Calculated properties

hexagonal F₆MnRb₂, ferromagnetic (0001) planes stacked antiferromagnetically | LDA+U | largest single-site spin moment (m_max) 2.877 μ_B
Cr₂FeO₈Sr (P3̄m1), uniaxially strained by +2% along [112̄0] | HSE12s | largest single-site spin moment (m_max) 4.250 μ_B
LaNiO6Br (P312), spins parallel | PBEsol+SOC | largest single-site spin moment (m_max) 1.446 μ_B | largest single-atom μ_orb (magnitude) 0.091 μ_B
Ag₃IrPt₄ (P3m1) | r²SCAN (remark: doubtful) | largest single-site spin moment (m_max) 0.619 μ_B
CrRaS₂ (P4/nmm) | HISS | largest single-site spin moment (m_max) 3.488 μ_B
B₂CrGaO₆ (R3̄), up-up-down spin configuration | TASK | largest single-site spin moment (m_max) 3.055 μ_B
B1 SbU | GGA-PBEsol | largest single-site spin moment (m_max) 2.238 μ_B; vs experiment: ordered moment 2.82 μB (for U, antiferromagnetic)
Rb2LiCrI6 (P-3m1), -2.25% biaxial strain in the (0001) plane | AM05 | largest single-site spin moment (m_max) 2.979 μ_B
ordered MgMnS₁.₅Se₀.₅ (R3m) | TASK (remark: not the ground state) | largest single-site spin moment (m_max) 4.551 μ_B
Fe₂K₂O₇Sb₂ (P3̄m1) | PBE+U | largest single-site spin moment (m_max) 4.180 μ_B
Cr4Ge2CN (P-3m1), spins alternating (11-20) planes | HSE06 | largest single-site spin moment (m_max) 3.066 μ_B
Cl₆Cs₂U (P3̄m1) | HSEsol | largest single-site spin moment (m_max) 1.867 μ_B
VSnO4 (Pmn21) | HSE06 | largest single-site spin moment (m_max) 0.845 μ_B
Fe₂HfO (Cmmm), all spins aligned parallel | LDA | largest single-site spin moment (m_max) 2.461 μ_B
In₃MnSr (Pm3̄m), uniaxially strained by -1% along [001] | HSE06 | largest single-site spin moment (m_max) 3.656 μ_B
Cs₂H₆MnNa (P3̄m1), +1.5% equibiaxial strain in (0001) | B1WC | largest single-site spin moment (m_max) 2.107 μ_B
CrFeO₆Sr₄ (C2/m), uniaxially strained by +0.8% along [001] | vdW-DF2 | largest single-site spin moment (m_max) 3.254 μ_B
Cl₆MnTi (R3̄), strained +2.25% in shear between [112̄0] and [0001] | GGA-PBEsol | largest single-site spin moment (m_max) 4.147 μ_B | E_strain 0.912 meV atom⁻¹ | shear stress 0.600 GPa
BaTi2AlO6 (Cm), +2% uniaxial strain along [001] | TM | largest single-site spin moment (m_max) 0.711 μ_B
CmO₂ (Fm3̄m), -0.5% equibiaxial strain in (111) | PBEsol+U | largest single-site spin moment (m_max) 6.449 μ_B
AsMnS₄ (C2/m), all spins aligned parallel | r²SCAN+rVV10 | largest single-site spin moment (m_max) 2.847 μ_B
NiPS3 (C2/m) | rev-vdW-DF2 | largest single-site spin moment (m_max) 1.037 μ_B; vs experiment: ordered moment 1.05 μB (monoclinic layered honeycomb, for Ni, quoted from earlier experiment)
Cr₂MnMoO₈ (Cm) | HSE06 | largest single-site spin moment (m_max) 3.428 μ_B
MnGe4Se5 (Immm) | HSE06 | largest single-site spin moment (m_max) 4.514 μ_B
NpO₅Te, two-dimensional (2D) nanosheet | SOGGA | largest single-site spin moment (m_max) 1.111 μ_B
CoCu₂I₄ (Fmm2) | GGA-PBEsol | largest single-site spin moment (m_max) 2.055 μ_B
FeIr₂ (C2/m), up-up-down spin configuration | TM | largest single-site spin moment (m_max) 2.426 μ_B | energy relative to the FM-initialized state -24.46 meV per Fe atom
MnO₃Zn (Cmcm) | r²SCAN | largest single-site spin moment (m_max) 2.284 μ_B
BCrF₆In (P1), up-up-down spin configuration | r²SCAN | largest single-site spin moment (m_max) 3.436 μ_B | ΔE relative to the FM-initialised state -0.019 meV per Cr atom
Cl₆Na₂Os (R3̄), -1.5% equibiaxial strain in (0001) | r²SCAN+rVV10 | largest single-site spin moment (m_max) 1.337 μ_B | E_strain 1.573 meV atom⁻¹ | average in-plane stress (tensile positive) -0.744 GPa
F₃Mn (C2/c), 90° spiral spin structure | GGA-PBEsol | largest single-site spin moment (m_max) 3.589 μ_B | E − E(FM start) 98.15 meV per Mn atom; vs experiment: F3Mn (monoclinic, C2/c): ordered moment 4 μB (for Mn, neutron diffraction)
Br₂Cl₄KNiSb (C2) | M05 | largest single-site spin moment (m_max) 1.605 μ_B